Calculated properties

La6UO12 in R-3, biaxially strained by +1% in the (0001) plane by DFT (PBEsol) → volume 16 Å3/atom [measured: unstrained La6UO12 (R-3): volume 16.62 Å³/atom (diffraction)]
BaIrPb in P4/nmm, at p = 4 GPa by CHGNet 0.3.0 (machine-learned potential) → volume 28 Å3/atom
Mg2Ti2Ir2InAl in P-4m2, biaxially strained by -0.5% in the (001) plane by DFT (PBEsol) → volume 16 Å3/atom
LaMoN2 in R-3m by MACE-MPA-0 (machine-learned potential) → volume 13 Å3/atom
ZrTaAg8 in C2/m by MS-B86bl → volume 18 Å3/atom
scheelite-type CaMoO4 in I41/a by vdW-DF3-opt1 → volume 13 Å3/atom [measured: volume 12.98 Å³/atom (diffraction)]
In2Ga3Al3As8 in P3m1 by DFT (r2SCAN) → volume 24 Å3/atom
C5H4F2OS2 in C2/c, +1% biaxial strain in the (100) plane by HSE06+D3 → volume 13 Å3/atom
CuAu-ordered GaP0.5As0.5 by DFT (r2SCAN) → volume 21 Å3/atom
C7H4Br2O in P21/m by r²SCAN+D3(BJ) → volume 13 Å3/atom [measured: volume 12.96 Å³/atom (123 K, diffraction)]
MgSn2Se3 in C2/m, Imm2 site ordering by hybrid DFT (HSE06) → volume 25 Å3/atom
InGa4P2Sb3 in Imm2 by DFT (r2SCAN) → volume 26 Å3/atom
Cd3ZnSe3Te in Pm by MACE-MPA-0 (machine-learned potential) → volume 30 Å3/atom
Xe in P63/mmc by SCAN+rVV10 → volume 58 Å3/atom
Ag2SnCl6 in R-3, biaxially strained by -2% in the (0001) plane by rev-vdW-DF2 → volume 24 Å3/atom
Hg2Zn5S7 in I-4m2, -3% biaxial strain in the (001) plane by r²SCAN+D4+SOC → volume 20 Å3/atom
Al7PAs6 in R3m, biaxially strained by -1% in the (0001) plane by DFT (r2SCAN) → volume 22 Å3/atom
NiAuIn in Imma, +0.8% axial strain in the [010] direction by DFT (PBEsol) → volume 18 Å3/atom
Sr3Mg2Ag2Bi4 in P-3m1 by rSCAN → volume 31 Å3/atom
Ga4AlBN6 in P3m1 by hybrid DFT (HSE06) → volume 10 Å3/atom
BaZnSb2 in I4/mmm by MACE-MPA-0 (machine-learned potential) → volume 31 Å3/atom
carbon tetraiodide in C2/c by r²SCAN+D3(BJ) → volume 39 Å3/atom
Ni5GaP in P4/mmm, +1.6% biaxial strain in the (100) plane by PET-OMat-S (machine-learned potential) → volume 12 Å3/atom
TiMo3S2Te6 in P3m1, at p = 1.5 GPa by r²SCAN+rVV10 → volume 23 Å3/atom